| Compound | Space group | Case | Method | Remark | Result | measured |
|---|---|---|---|---|---|---|
| MgMo2O4 | Fd-3m | - | PBEsol+DMFT at 600 K | - | magnetic-ion contribution to the states at the poorer edge of the DMFT gap (0 if there is no gap or a wide band sets it) 0.00 % | - |
| Er2CoRu3Ge4 | P-4m2 | - | r2SCAN meta-GGA | 4f moments left out | magnetic moment per atom 0.00 μB per atom | - |
| BaMgSe2 | Cmcm | - | the RPA on the volume (on r²SCAN's orbitals) | - | RPA equilibrium volume 29.41 Å³/atom | - |
| NdVO3 | No. 11 | - | r²SCAN+U | 4f levels left out | computed minimum direct band gap 1.37 eV | - |
| Ca3ScAl8 | No. 160 | - | r2SCAN meta-GGA | - | relative mass taken up as F2 in the first step 5.0 % | - |
| GdBi3Fe4O12 | No. 6 | - | r²SCAN+U | the magnetic order is undecided | magnetic moment per atom 0.35 μB per atom | - |
| Mn7F16 | No. 148 | - | PBEsol+DMFT at 600 K, paramagnetic | - | largest equal-time local moment along one axis in DMFT 4.92 Bohr magnetons; max. long-lived local moment m_z (DMFT, PM phase) 4.91 Bohr magnetons | - |
| LiZnPO4·H2O | Pna21 | (120) surface | r²SCAN+rVV10 | - | γ_surf 0.68 J m⁻² | - |
| Hf5CoSn3 | No. 193 | - | PBEsol+DMFT at 600 K with a fixed double counting, paramagnetic | - | computed paramagnetic-phase band gap from dynamical mean-field theory 0.0 eV; m*/m_band (DMFT) 1.10; γ_DMFT per f.u. 22.1 mJ/(mol K²); equal-time local moment from DMFT 1.448 Bohr magnetons; long-time local moment from DMFT 0.30 Bohr magnetons | - |
| Ba6Au3In | No. 38 | - | r2SCAN meta-GGA | - | G 6 GPa; Young's modulus (Y) 18 GPa | - |
| AcPt4Hg | No. 216 | - | revTPSS | - | magnetic moment per atom 0.00 μB per atom | - |
| CuBeGaSe3 | No. 8 | - | r²SCAN+rVV10 | - | relative mass taken up as O2 in the first step 4.2 % | - |
| Ti2Ge3 | No. 64 | (111) surface plane | r2SCAN meta-GGA | - | work function Φ 4.49 eV | - |
| MnAl2Si | No. 194 | - | r2SCAN meta-GGA | - | bulk modulus K 132 GPa | - |
| Mn2VGe | No. 225 | (210) surface plane | r2SCAN meta-GGA | - | γ_surf 1.56 J m⁻² | - |
| Zr21S8 | I4/m | (411) surface | r2SCAN meta-GGA | - | γ_surf 1.66 J m⁻² | - |
| Fe3Ni4Ga | No. 139 | - | r2SCAN meta-GGA | - | maximum local magnetic moment 3.03 Bohr magnetons; magnetic polarization J 1.43 T; absolute DOS spin polarization at E_F 40 %; energy gain of the FM state over the most stable alternative spin configuration 36 meV per magnetic atom | - |
| bixbyite In2O3 | No. 206 | - | r2SCAN meta-GGA | - | bulk modulus K 169 GPa | bulk modulus 184 GPa (powder, synchrotron XRD in diamond anvil cell at room temperature) |
| CdIn2SiAs4 | No. 121 | - | r2SCAN meta-GGA | - | computed minimum direct band gap 0.60 eV | - |
| NaSrAs | No. 189 | - | r²SCAN+rVV10 | - | formation energy per atom -1.07 eV atom⁻¹ | - |
| FePd4Pt5 | Cmmm | (010) surface | r2SCAN meta-GGA | - | work function Φ 5.03 eV | - |
| CaCuO2 | No. 65 | - | r²SCAN+U | - | density ρ 4.79 g cm⁻³; formation energy with respect to competing phases 54 meV/atom | - |
| Na2Bi4O7 | No. 15 | - | r2SCAN meta-GGA | - | magnetic moment per atom 0.00 μB per atom | - |
| Sr2Ca2P2O | I4/mmm | - | HSE06 hybrid DFT | - | computed energy gap 1.88 eV | - |